{"formula": "hexagonal FeLuO3", "sg": "P63cm", "case": "uniaxial strain ε = -2.4% along [0001]", "xc": "RPBE", "density of states within about 0.4 eV of the Fermi level [states/eV per atom]": 0.436, "spin polarisation near the Fermi level [%]": 0.97, "largest spin moment on one atom [μB]": 3.667, "measured": "unstrained FeLuO3 (P63cm): ordered moment 2.84 μB (for Fe, 6 K, neutron diffraction)"}
{"formula": "Ga2NAs", "sg": "P3m1", "case": "(0001)-plane biaxial strain: -2.4%", "xc": "DFT (PBEsol)", "volume [Å³ per atom]": 16}
{"formula": "TaCrN2", "sg": "P-6", "xc": "LAK", "net moment [μB per atom]": 0.4}
{"formula": "Zr2SrBaO6", "sg": "Cmmm", "xc": "r2SCAN meta-GGA", "energy relative to the Amm2 structure [meV/atom]": -3.00}
{"formula": "HgZnTe2", "sg": "P3m1", "case": "P3m1 order with 17% unlike pairs", "xc": "Stillinger-Weber (force field)", "energy relative to the P3m1 order with 33% unlike pairs [meV/atom]": 0.006}
{"formula": "Sn2S3Se", "case": "nanosheet", "xc": "HSE06 hybrid DFT", "calculated band gap [eV]": 1.9}
{"formula": "TiPbO2Te", "sg": "P4/mmm", "xc": "MACE-MPA-0 (machine-learned potential)", "shear modulus (Hill average) [GPa]": 30.77, "Young's modulus (Hill average) [GPa]": 80.38, "elastic constant C11 [GPa]": 177.6, "elastic constant C12 [GPa]": 118.0, "elastic constant C13 [GPa]": 6.33, "elastic constant C33 [GPa]": 91.99}
{"formula": "InSc3N4", "sg": "C2/m", "case": "(001)-plane biaxial strain: -1%", "xc": "PET-OMAD-S+D3(BJ) (machine-learned potential)", "volume [Å³ per atom]": 11}
{"formula": "TiSe", "sg": "P63/mmc", "case": "(0001)-plane biaxial strain: +1.2%", "xc": "DFT (PBEsol)", "volume [Å³ per atom]": 17, "measured": "unstrained TiSe (P63/mmc): volume 17.06 Å³/atom (diffraction)"}
{"formula": "tetragonal perovskite TiBaO3", "case": "(110)-plane biaxial strain: +2%", "xc": "rigid-ion Morse (force field)", "remark": "doubtful", "volume [Å³ per atom]": 13, "measured": "unstrained TiBaO3 (P4mm): volume 12.81 Å³/atom (298 K, diffraction)"}
{"formula": "Ag5Cl4Br", "sg": "C2/m", "xc": "DFT (PBEsol)", "mean electron mass [electron masses]": 0.24}
{"formula": "TiTa3Si8", "sg": "C222", "case": "uniaxial strain ε = +1.2% along [010]", "xc": "LAK", "density of states within about 0.4 eV of the Fermi level [states/eV per atom]": 0.276, "energy relative to the unstrained cell [meV/atom]": 1.844, "uniaxial stress, positive in tension [GPa]": 3.397}
{"formula": "Al2AsSb", "sg": "Cm", "case": "Cm ordered phase, 44% dissimilar pairs", "xc": "PBE+D3", "remark": "doubtful: it includes the strain energy of another functional's geometry", "energy of formation [eV per atom]": -0.3}
{"formula": "InSc6N7", "sg": "Immm", "case": "at a pressure of 9 GPa", "xc": "DFT-LDA", "volume [Å³ per atom]": 11}
{"formula": "cubic TaC", "case": "uniaxial strain ε = +2% along [111]", "xc": "MS2", "density of states within about 0.2 eV of the Fermi level [states/eV per atom]": 0.311, "mean Fermi velocity [10⁵ m/s]": 9.657, "energy relative to the unstrained cell [meV/atom]": 5.977, "uniaxial stress, positive in tension [GPa]": 8.708}
{"formula": "Zr3Hf2O10", "sg": "R-3m", "case": "at a pressure of 2 GPa", "xc": "DFT (PBEsol)", "lattice constant a [Å]": 3.561, "lattice constant c [Å]": 43.61, "density [g/cm³]": 8.225, "mean distance to the nearest neighbour [Å]": 2.172, "shortest distance from O to its first shell of neighbours [Å]": 2.160, "longest distance from O to its first shell of neighbours [Å]": 2.200}